Pt6Ge3Si [C2/m] by optB88-vdW → density of states within about 0.4 eV of the Fermi level 0.362 states/eV per atom
PtCu [I41/amd], (0 0 1) face, 15.2 Å film by r²SCAN+SOC → work function 5.32 eV
Au5AgZn4 [P4/mmm], point defect Mg_Zn (8-fold site), 1 in 16 by r2SCAN → lattice constant a 3.076 Å, lattice constant c 16.98 Å, mean distance from the doped site to its 8 nearest neighbours 2.779 Å, change in volume per atom 0.553 %
Mn2Co21B6 [Fm-3m], point defect Ga_B, 1 in 6 by r2SCAN → density of states within about 0.4 eV of the Fermi level 0.895 states/eV per atom, spin polarisation near the Fermi level -56.20 %, net spin moment of the cell 38.39 μB, largest spin moment on one atom 3.615 μB
Y5Ir2In4 [Pbam] by vdW-DF2 → density of states within about 0.4 eV of the Fermi level 0.597 states/eV per atom
GaAl2N3 [I-4m2], (100) surface, 9.4 Å film by HISS → calculated band gap 4.30 eV; vs lab value: GaAl2N3 (alloy, P63mc): band gap = 4.87 eV (film, optical transmittance and reflectance)
ZrCuAl2 [P4/mmm], point defect Zn_Al, 1 in 16 by r2SCAN → lattice constant a 4.040 Å, lattice constant c 3.969 Å, mean distance from the doped site to its 12 nearest neighbours 2.839 Å, change in volume per atom -0.115 %
Cd4HgSe5 [R3m], (11-20) face, 4.3 Å film by r2SCAN → electron affinity 3.84 eV